DFT results

Ti₈MgCd₃ in C2/m, #12 by DFT-HSE06 (remark: doubtful: the average over energy may be far from the value at the Fermi level itself, and can even change the other way) => DOS within ~0.4 eV of E_F 0.409 states/eV per atom
Ge₃CO₈ in P1, #1, constrained to the Si₃CO₈ lattice by DFT-HSE06 (remark: without LO-TO splitting) => ω_max(Γ) 1164 cm⁻¹
TiTa2Mo in Fm-3m by DFT-PBEsol => DOS within ~0.2 eV of E_F 1.440 states/eV per atom, mean Fermi velocity ⟨v_F⟩ 4.603 10⁵ m/s, polycrystalline shear modulus in the Voigt-Reuss-Hill approximation 62.04 GPa, E_Hill 168.7 GPa, c11 284.6 GPa, c12 158.2 GPa
Kr in P63/mmc, at 3 GPa by HSE06+D3 => wavenumber of the lowest-lying optical phonon at the Brillouin zone centre (negative if imaginary) 40.29 cm⁻¹
PtPdAgSi in P4mm, #99 by DFT-r2SCAN => volume per atom 15 Å³ per atom
Rh2In3 in P-3m1, -2.4% uniaxial strain along [0001], other dimensions held by DFT-PBEsol => wavenumber of the lowest-lying optical phonon at the Brillouin zone centre (negative if imaginary) 105.9 cm⁻¹
WMoN in P2/m by DFT-r2SCAN => electron-phonon coupling strength λ 0.734, electronic MFP λ_e (T = 300 K) 3.289 nm
Lu2O2Te in P-3m1 by DFT-r2SCAN => electron effective mass m* 0.36 mₑ
Ti₃Mg₂ in R-3m, #166 by DFT-r2SCAN => volume per atom 19 Å³ per atom
Rb₂SnCl₆ in P-3m1, #164 by DFT-r2SCAN => mass per unit volume 3.168 g/cm^3, mean NN distance 2.691 Å, a 7.112 Å, cell length c 6.012 Å, average Sn-site bond length (6 nearest neighbors) 2.450 Å
ZrRu₃B in Pm-3m, #221 by DFT (LDA) => formation enthalpy -0.4 eV per atom
Pb₄ZnS₄Te in Imm2, #44 by r2SCAN+SOC (remark: doubtful: the gap is so narrow that the bands may be crossed or inverted) => computed direct gap E_g,dir 0.512 eV
Sr₃SnSe₄ in Cmmm, #65 by DFT (LDA) (remark: doubtful: it includes the strain energy of another functional's geometry) => formation enthalpy -1.7 eV per atom
Ga2Sb2Te5Se in Cm by PET-OMat-S+D3(BJ) (machine-learned potential) (remark: without LO-TO splitting) => ω_max(Γ) 242 cm⁻¹
KLiZnTe₂ in P3m1, #156 by optB86b-vdW => formation enthalpy -0.8 eV per atom
In2HgTe2 in P21/m by DFT-PBEsol => formation enthalpy -0.2 eV per atom
BaPb₃O₄ in I4mm, #107 by MACE-MPA-0 (machine-learned potential) => wavenumber of the lowest-lying optical phonon at the Brillouin zone centre (negative if imaginary) 51.74 cm⁻¹
BeHgZn2S4 in R3m by r2SCAN+D3(BJ)+SOC (remark: doubtful: it includes the strain energy of another functional's geometry) => formation enthalpy -0.8 eV per atom
Cu₄Ni₂Sn₃Sb₃ in R32, #155, (11-20) biaxial strain, ε = +3% by DFT-HSE06 => DOS within ~0.4 eV of E_F 0.335 states/eV per atom, average in-plane stress (tensile positive) 3.332 GPa
BaSrCu₂S₂F₂ in P4mm, #99, under +3.6% shear between [110] and [001] by r2SCAN+D4 => static relative permittivity 13
Na₂PbSnCl₆ in R3, #146 by DFT-PBEsol => compression modulus 20 GPa
BaSrMgMoO₆ in F-43m, #216 by r2SCAN+SOC => volume per atom 13 Å³ per atom
SnSiGe₂ in P-4m2, #115 by PBEsol on HSE06 bands + spin-orbit coupling (remark: doubtful) => μ_h along c at 300 K 2677 cm2/V·s, out-of-plane hole mobility at 300 K (normal to the strain plane) 2677 cm2/V·s
CrFeCoSn in F-43m, #216 by DFT-PBEsol => computed electronic band gap 0.0 eV
MoCu₂Al in P2/m, #10, constrained to the TiCu₂Al lattice by DFT-HSE06 => computed electronic band gap 0.0 eV
SrIr2Si2 in I4/mmm by DFT-PBEsol => in-plane ρλ product 23.40 10⁻¹⁶ Ω m², product of resistivity and electron mean free path along the c direction 14.64 10⁻¹⁶ Ω m², isotropic Poisson ratio (VRH) 0.202, polycrystalline longitudinal elastic wave velocity v_l 4.986 km/s, transverse sound velocity v_t of the polycrystalline aggregate 3.046 km/s, Debye temperature Θ_D from the average sound velocity 386.4 K
alpha-SnS by DFT-HSE06 => computed electronic band gap 1.4 eV [expt.: band gap = 1.05 eV (alpha-SnS, orthorhombic Pnma)]
monoclinic Ga₂O₃, (010) biaxial strain, ε = +3% by DFT-PBEsol => computed electronic band gap 1.8 eV [expt.: unstrained Ga2O3 (beta, monoclinic, C2/m): band gap = 4.6 eV (powder, 300 K, diffuse reflectance)]
Y3LuGa4 in Cm by DFT-r2SCAN => computed electronic band gap 0.0 eV
Cs₄BiAsSb₄ in Fmm2, #42 by DFT-HSE06 => volume per atom 50 Å³ per atom
In3Al2P4Sb in R3m by EV93 => m_h* (harmonic average over directions) 0.287 mₑ
Cs2NaWF6 in Fm-3m by DFT-PBEsol => formation enthalpy -2.4 eV per atom